First-principles data

We ran r2SCAN+rVV10 on C12H16Cl2N4O5 [P-1, no. 2] and found that its mean atomic volume is 9.5 Å³/atom. In the lab, it shows a volume of 9.92 Å³/atom (180 K, diffraction). When BaLaAg2 [Pmn21, no. 31] is calculated with r²SCAN, the mean atomic volume is 32.0 Å³/atom. We ran r2SCAN+rVV10 on Rb3Ac2NpS6 [C2/m] and found that its mean atomic volume is 31.2 Å³/atom. We ran r²SCAN on MgCo4B4 [P42/nmc, no. 137] and found that its mean atomic volume is 9.0 Å³/atom. We ran r²SCAN on Pd5Pt4Al4 [I4/m, no. 87] and found that its mean atomic volume is 14.5 Å³/atom. We ran r²SCAN on Mg2CoIrGe2 [Ibam, no. 72] and found that its mean atomic volume is 16.3 Å³/atom. We ran r²SCAN on Mg3Ag6Ga2 [C2/m, no. 12] and found that its mean atomic volume is 18.1 Å³/atom. We ran r²SCAN on Na2PbNpO6 [P21/c] and found that its mean atomic volume is 13.3 Å³/atom. When Mg4PdAu2 [R-3m, no. 166] is calculated with r²SCAN, the mean atomic volume is 18.6 Å³/atom. When NiPt2 [P-3m1, no. 164] is calculated with r²SCAN, the mean atomic volume is 14.1 Å³/atom. When ZrPd2Au2 [C2/m, no. 12] is calculated with r²SCAN, the mean atomic volume is 16.9 Å³/atom. When AgMnCl3 [R-3] is calculated with r2SCAN+U, the mean atomic volume is 22.9 Å³/atom. When MgRh2IrO6 [R3, no. 146] is calculated with r²SCAN, the mean atomic volume is 10.5 Å³/atom. When TlAgPuCl5 [C2/c] is calculated with r2SCAN+U, the mean atomic volume is 30.9 Å³/atom. When Cs2ZnS2 [Ibam, no. 72] is calculated with r2SCAN+rVV10, the mean atomic volume is 31.4 Å³/atom. When SrAuInGa2 [Imm2, no. 44] is calculated with r²SCAN, the mean atomic volume is 22.8 Å³/atom. When Rb2KInCl4 [P2/m, no. 10] is calculated with r2SCAN+rVV10, the mean atomic volume is 33.0 Å³/atom. When Cr7Al45 [C2/m] is calculated with r²SCAN, the mean atomic volume is 15.3 Å³/atom. We ran r²SCAN on SrAu10Al2 [Fmmm] and found that its mean atomic volume is 19.0 Å³/atom. We ran r2SCAN+rVV10 on KPbBi [Imm2, no. 44] and found that its mean atomic volume is 35.6 Å³/atom. We ran r²SCAN on SrMg2Cu2 [I4/mmm, no. 139] and found that its mean atomic volume is 22.1 Å³/atom. When ScNi2In2 [P-3m1, no. 164] is calculated with r²SCAN, the mean atomic volume is 17.6 Å³/atom. We ran r2SCAN+U on MnSnGeO6 [P42nm, no. 102] and found that its mean atomic volume is 10.2 Å³/atom. We ran r2SCAN+rVV10 on Rb3ThPu2Te6 [C2/m, no. 12] and found that its mean atomic volume is 39.0 Å³/atom.